When HfSe2 (#12) is calculated with HSE06+D3(BJ), the V/N is 24.0 Å3/atom.
Experiment gives NiFe (P4/mmm) a volume of 11.49 Å³/atom (diffraction). When tetrataenite (NiFe) is calculated with EAM (force field), the V/N is 11.3 Å3/atom.
We ran EAM (force field) on Al10Cu2PtAg3 (#38) and found that its V/N is 15.9 Å3/atom.
We ran HSE06 hybrid DFT on CdAgCuGeSTe3 (#1) and found that its V/N is 28.0 Å3/atom.
We ran r2SCAN meta-GGA on Al3GaLa (#107) and found that its V/N is 20.7 Å3/atom.
We ran rev-vdW-DF2 on ZnPI (#11) and found that its V/N is 27.2 Å3/atom.
When Li4SO3H4 (Pm) is calculated with AM05, the V/N is 9.7 Å3/atom.
We ran HSE06 hybrid DFT on MoFr2OCl5 (#107) and found that its V/N is 33.3 Å3/atom.
When Ga3P2As (Cc) is calculated with DFT (PBEsol), the V/N is 20.9 Å3/atom.
We ran EAM (force field) on Au3CuNi5 (#44) and found that its V/N is 13.1 Å3/atom.
When Cs2Na2Tl2BiSb (Pm) is calculated with r2SCAN meta-GGA, the V/N is 40.6 Å3/atom.
When Cs2Rb2ZnBi2 (R-3m) is calculated with r2SCAN meta-GGA, the V/N is 53.3 Å3/atom.
We ran r2SCAN+D3(BJ) on Lu2CAt2 (#164) and found that its V/N is 26.7 Å3/atom.
In experiments on PbCl2 (Pnma), the volume is 25.91 Å³/atom (diffraction). When orthorhombic PbCl2 is calculated with r2SCAN meta-GGA, the V/N is 27.1 Å3/atom.
We ran r2SCAN+rVV10 on Sc2S3 (#70) and found that its V/N is 21.0 Å3/atom.
We ran GFN1-xTB (tight binding) on Sn3Ge3Si4 (#44) and found that its V/N is 25.4 Å3/atom.
We ran MACE-MPA-0 (machine-learned potential) on Al4CdAs4Se (#160) and found that its V/N is 24.4 Å3/atom.
We ran r2SCAN meta-GGA on rock-salt NpTe and found that its V/N is 30.8 Å3/atom.
We ran DFT (PBEsol) on Ca4K4As3P (#107) and found that its V/N is 31.9 Å3/atom.
When TaTi5In2 (I4/mmm) is calculated with PET-OMAD-S (machine-learned potential), the V/N is 17.7 Å3/atom.
When Au6PdMg (#139) is calculated with DFT (PBEsol), the V/N is 16.6 Å3/atom.
When PtFe2Ni3 (#1) is calculated with MACE-MPA-0 (machine-learned potential), the V/N is 12.2 Å3/atom.
We ran DFT (PBEsol) on La2GaAl5 (Amm2) and found that its V/N is 21.5 Å3/atom.
We ran r2SCAN+D3(BJ) on Mo2WS3Te3 (#8) and found that its V/N is 21.3 Å3/atom.